Simulation summary

We ran r2SCAN on FeSi-type RuSi (110) and found that its surface energy is 2.38 J/m2.
When Au1 Ba2 Rh1 (space group P63/mmc) is calculated with r2SCAN+rVV10, the ρ is 6.31 g/cm3, the energy relative to competing phases is 89 meV atom⁻¹, the cohesive energy (E_coh) is 3.89 eV/atom and the DOS(EF) is 0.46 per eV per atom.
We ran r2SCAN on CaAu2 (space group Imma) and found that its ρ is 10.76 g/cm3, its energy relative to competing phases is -25 meV atom⁻¹, its cohesive energy (E_coh) is 3.72 eV/atom and its DOS(EF) is 0.30 per eV per atom.
Experimentally, Ca1 Sn3 (Pm-3m) has a volume of 26.49 Å³/atom (diffraction). We ran r2SCAN on Ca1 Sn3 (space group Pm-3m) and found that its volume per atom is 26.6 Å^3/atom.